DFT results

Within MACE-MPA-0 (machine-learned potential), C8H8BrNS2 (space group P2_1, no. 4) (remark: doubtful: it includes the strain energy of another functional's geometry) is found to have a formation energy of -0.12 eV per atom.

SrAgAs (space group I4_1md, no. 109) was studied in PET-MAD-S 1.6 (machine-learned potential), where its shear modulus (Hill average) equals 23.59 GPa, its Young's modulus (Hill average) equals 61.63 GPa, its energy relative to the P-6m2 structure equals 18.02 meV/atom, its Poisson's ratio (Hill average) equals 0.306, its longitudinal speed of sound in a polycrystal equals 3.792 km/s and its transverse speed of sound in a polycrystal equals 2.004 km/s.

Co5Cu3 (space group Pmm2, no. 25) was studied in PET-OMat-S (machine-learned potential), where its formation energy equals 0.13 eV per atom.

Within r²SCAN, TaIr3 (space group Pmmn, no. 59) is found to have a bulk modulus of 345 GPa.

Within LDA, In13C2 (space group R-3m, no. 166) is found to have a density of states within about 0.4 eV of the Fermi level of 0.334 states/eV per atom.

Within LDA, CoPd2 (space group Immm, no. 71) (↑↓↑↓ spin order) is found to have a magnetic moment of 0.00 μB per atom.

Experimentally, VPt3 (I4/mmm) has a saturation moment per atom of 0.025 μB (4.2 K, high-field magnetization to 150 kOe). Within optPBE-vdW, TiAl3-type VPt3 is found to have a magnetic moment of 0.17 μB per atom.

Within r²SCAN, In2GaPAs2 (space group I-4m2, no. 119) is found to have a formation energy of -0.39 eV per atom.